First-principles data

According to GGA-PBE, ordered HfSn₀.₅Si₀.₅O₄ [I-4m2, tetragonal] ((100) biaxial strain, ε = +1%) has a conduction-band effective mass of 0.56 m0.
At the GGA-PBE level, HfGeO₄ [Cmmm, orthorhombic] ((001) biaxial strain, ε = +3%) shows an energy difference ΔE with respect to the unstrained lattice of 21.85 meV/atom and a mean in-plane stress σ∥ (positive = tensile) of 9.706 GPa.
According to DFT-LDA, an atomically thin sheet of ReMoSe₄ (remark: doubtful: it includes the strain energy of another functional's geometry) has a ΔEf of -0.40 eV atom⁻¹.
According to GGA-PBE, AgCuCl₂ [P3m1, trigonal] ((0001) biaxial strain, ε = +1.2%) has a hole effective mass (harmonic mean over directions) of 0.831 m0, an energy difference ΔE with respect to the unstrained lattice of 0.510 meV/atom and a mean in-plane stress σ∥ (positive = tensile) of 0.428 GPa.
At the GGA-PBE level, rock-salt YBi shows a c44 of 19.75 GPa, a Poisson's ratio (Hill) of 0.267, a longitudinal wave velocity of the polycrystalline aggregate of 3.526 km/s, an aggregate shear-wave velocity VS of 1.987 km/s and a θD from elastic constants of 207.9 K.
At the TPSS level, MoIrCoNi [Pmmm] shows a N(E) within ~0.2 eV of EF of 1.096 states/eV per atom and an average vF of 2.378 10⁵ m/s.
Experimentally, CsMn2P2 (I4/mmm) has a = 4.074, c = 14.12 Å (10 K, X-ray powder diffraction). According to GGA-PBEsol, CsMn₂P₂ [I4/mmm, tetragonal] (remark: doubtful: the run may have ended in a false, metastable or unconverged electronic or spin state) has a lattice parameter along the a axis of 3.749 Å, a unit-cell parameter c of 14.48 Å, a density ρ of 4.972 g/cm3 and an average nearest-neighbor distance of 2.510 Å.
According to GGA-PBE, InGa₂N₃ [Cm, monoclinic] ((100) biaxial strain, ε = +1%) has a volume per atom of 13.3 Å^3/atom.
At the GGA-PBEsol level, TiTaGeSi₃ [C222, orthorhombic] shows a N(E) within ~0.4 eV of EF of 0.298 states/eV per atom.
At the optB88-vdW level, Cr3Si [Pm-3n] (at 16 GPa) shows a N(E) within ~0.2 eV of EF of 0.662 states/eV per atom.
According to r²SCAN, CsTlCl₃ [Fm-3m, cubic] has a conduction-band effective mass of 0.32 m0.
At the PBE+U level, SrAl₂TiO₆ [P4/mmm, tetragonal] shows a theoretical Eg^dir of 1.007 eV.